First-principles data

With GGA-PBE, we obtain for ZrSi2N4 (Pm) (-3.6% uniaxial strain along [010], other dimensions held) a mean distance to the nearest neighbour of 1.790 Å, a shortest distance from Zr to its first shell of neighbours of 1.944 Å and a longest distance from Zr to its first shell of neighbours of 2.117 Å.
With GGA-PBE, we obtain for the titanium tantalum vanadium silicide Ti₂TaVSi₄ (Pmmm, #47) a density of states within about 0.2 eV of the Fermi level of 0.574 states/eV per atom.
With CHGNet 0.3.0 (machine-learned potential), we obtain for Ni4In7Sb (R3m) (+2.4% biaxial strain in the (0001) plane) a volume of 20.1 Å³/atom.
Calculations on the lanthanum cobalt copper antimonide La₂CoCuSb₄ (P4̄m2, #115) ((001) biaxial strain, ε_∥ = +1.5%, ε_⊥ = 0) with WC (remark: doubtful) yield a largest spin moment on one atom of 0.854 μB.
Calculations on the lutetium bismuth aluminum oxide LuBiAl₂O₆ (P4/mmm, #123) with DFT-LDA yield a lattice constant a of 3.666 Å, a lattice constant c of 7.345 Å, a density of 8.980 g/cm³ and a mean distance to the nearest neighbour of 1.975 Å.
With CHGNet 0.3.0 (machine-learned potential), we obtain for W (Im-3m) a volume of 16.2 Å³/atom. As measured, it has a volume of 15.85 Å³/atom (diffraction).
With r²SCAN, we obtain for Ge₃C₅ (P4̄3m, #215) (remark: without LO-TO splitting) a highest zone-center phonon frequency of 853 cm-1.
With PET-MAD-S 1.6 (machine-learned potential), we obtain for Ag2AlGaSe4 (I-4) a volume of 24.7 Å³/atom.
Calculations on the lead tin titanium oxide Pb₃SnTi₂O₉ (Pm, #6) with GGA-PBEsol yield a volume of 12.9 Å³/atom.
With HSE06@PBE, we obtain for HfZrO4 (Pc) (-1.5% biaxial strain in the (001) plane) a computed smallest direct gap of 5.866 eV.
With r²SCAN, we obtain for rutile germanium dioxide (P4₂/mnm, #136) ((001) biaxial strain, ε = -0.5%) a computed smallest direct gap of 2.397 eV. When unstrained GeO2 (rutile, P42/mnm) is measured, the band gap is 4.68 eV.
Calculations on K3VO4 (I-42m) with r²SCAN+SOC yield a computed band gap of 4.18 eV.